At the GW (G0W0 from r²SCAN) level, Ga-site Se in ZnGa2O4 spinel (1 in 8) shows a theoretical widest band gap in the vicinity of the Fermi level of 2.229 eV and a theoretical occupied-unoccupied gap of 2.229 eV. At the hybrid DFT (HSE06) level, Ta-site Ag in Ba2LaTaO6 (#12) (1 in 4) (remark: doubtful) shows a theoretical widest band gap in the vicinity of the Fermi level of 2.086 eV. According to TASK, a neutral vacant Tl site (6-fold site) in Tl5Se2I (#140) (32-atom cell) has a theoretical widest band gap in the vicinity of the Fermi level of 1.831 eV and a theoretical occupied-unoccupied gap of 0.000 eV. According to hybrid DFT (HSE06), Mg3BN3 (#123) has a theoretical widest band gap in the vicinity of the Fermi level of 1.238 eV and a theoretical occupied-unoccupied gap of 1.238 eV. At the hybrid DFT (HSE06) level, MnAlGe (Pnma) shows a theoretical widest band gap in the vicinity of the Fermi level of 1.683 eV and a theoretical occupied-unoccupied gap of 1.683 eV. Measurements on MnAlGe (P4/nmm) find a band gap of 0 eV (metallic, no gap). At the BLYP+D3 level, Ba2LaSbO6 (#12) shows a theoretical widest band gap in the vicinity of the Fermi level of 3.943 eV and a theoretical occupied-unoccupied gap of 3.943 eV. According to hybrid DFT (HSE06), a neutral vacant Pb site (site 4 of 4) in ordered PbS0.125Se0.875 (#47) (32-atom cell) (remark: doubtful: differences from other cells or methods may come from unequal k-meshes, smearings or other settings) has a theoretical widest band gap in the vicinity of the Fermi level of 0.681 eV, a net spin magnetization integrated over the cell of 2 Bohr magnetons and a maximum site-projected spin moment of 0.084 Bohr magnetons. At the hybrid DFT (HSE06) level, O-site N (site 1 of 4) in Rb2Se2O7 (#15) (1 in 28) shows a theoretical widest band gap in the vicinity of the Fermi level of 2.937 eV, a theoretical occupied-unoccupied gap of 2.937 eV, a net spin magnetization integrated over the cell of 1 Bohr magnetons and a maximum site-projected spin moment of 0.705 Bohr magnetons. According to HISS, a neutral vacant Sc site (site 2 of 2) in LiSc2TaO6 (#146) (70-atom cell) (remark: doubtful) has a theoretical widest band gap in the vicinity of the Fermi level of 3.121 eV. At the hybrid DFT (HSE06) level, a neutral vacant Mg site in Cs2MgI4 (#139) (35-atom cell) shows a theoretical widest band gap in the vicinity of the Fermi level of 3.718 eV and a maximum site-projected spin moment of 0.510 Bohr magnetons. According to HLE16, neutral interstitial Ba in CsBaIrH6 (#216) (72-atom cell) has a theoretical widest band gap in the vicinity of the Fermi level of 3.492 eV and a theoretical occupied-unoccupied gap of 0.000 eV. At the DD-r²SCANH level, AgNCO (#63) shows a theoretical widest band gap in the vicinity of the Fermi level of 4.264 eV and a theoretical occupied-unoccupied gap of 4.264 eV. Experiment gives it an optical gap of 4.0 eV (optical). At the DFT (r2SCAN) level, ordered In0.25Ga0.625Al0.125P (#156) shows a theoretical widest band gap in the vicinity of the Fermi level of 1.109 eV and a theoretical occupied-unoccupied gap of 1.109 eV. At the r²SCAN+rVV10 level, Sc-site La (site 2 of 2) in Sc2S3 (#70) (6.25% La) shows a theoretical widest band gap in the vicinity of the Fermi level of 1.390 eV and a theoretical occupied-unoccupied gap of 1.390 eV. Experimentally, undoped Sc2S3 (Fddd) has a band gap of 2.8 eV. At the HISS level, neutral interstitial As in AgNi2AsO6 (#146) (40-atom cell) (remark: doubtful: a label or description may not fit the structure that was computed) shows a theoretical widest band gap in the vicinity of the Fermi level of 2.379 eV and a theoretical occupied-unoccupied gap of 2.379 eV. According to hybrid DFT (HSE06), ordered PbSe0.5Te0.5 (#25) has a theoretical widest band gap in the vicinity of the Fermi level of 0.867 eV and a theoretical occupied-unoccupied gap of 0.867 eV. Measurements on PbSe0.5Te0.5 (alloy, Fm-3m) find a band gap of 0.3 eV (300 K, optical gap). At the hybrid DFT (HSE06) level, Nb-site Li in B-Nb2O5 (#15) (1 in 8) (remark: doubtful) shows a theoretical widest band gap in the vicinity of the Fermi level of 2.336 eV. When undoped Nb2O5 (phase not stated) is measured, the band gap is 3.4 eV (approximate). At the hybrid DFT (HSE06) level, Ga substituting for V in InVO4 (Cmcm) (1 in 6) shows a theoretical widest band gap in the vicinity of the Fermi level of 2.670 eV, a theoretical occupied-unoccupied gap of 2.670 eV, a net spin magnetization integrated over the cell of 2 Bohr magnetons and a maximum site-projected spin moment of 0.824 Bohr magnetons. At the hybrid DFT (HSE06) level, Bi-site Sb in RbLi2BiCl6 (#148) (1 in 4) shows a theoretical widest band gap in the vicinity of the Fermi level of 4.201 eV and a theoretical occupied-unoccupied gap of 4.201 eV. According to hybrid DFT (HSE06), Pb7S5Se2 (#139) has a theoretical widest band gap in the vicinity of the Fermi level of 0.716 eV and a theoretical occupied-unoccupied gap of 0.716 eV. According to HSE06+D3(BJ), Se-site Te in AlSeAt (#12) (1 in 12) has a theoretical widest band gap in the vicinity of the Fermi level of 1.912 eV and a theoretical occupied-unoccupied gap of 1.912 eV. At the optB88-vdW level, Hg substituting for Ga (site 1 of 2) in GaAlSb2 (P-4m2) (1 in 6) shows a theoretical widest band gap in the vicinity of the Fermi level of 0.270 eV and a theoretical occupied-unoccupied gap of 0.000 eV. According to HSE06+D3(BJ), AlBr4 (P-1) has a theoretical widest band gap in the vicinity of the Fermi level of 3.502 eV and a theoretical occupied-unoccupied gap of 3.502 eV. According to DFT-PBEsol, ordered In0.5Ga0.5P0.5Sb0.5 (#24) has a theoretical widest band gap in the vicinity of the Fermi level of 0.251 eV and a theoretical occupied-unoccupied gap of 0.251 eV.